Computed values

rev-vdW-DF2 predicts that a nanosheet of tungsten disulfide (space group Pmn21, No. 31) (2 layers thick) has a work function of 5.80 eV. As measured, WS2 (2H monolayer, P63/mmc) has a work function of 4.2 eV (monolayer, UPS).

LDA predicts that a nanosheet of FeIBr (remark: doubtful) has a work function of 5.08 eV.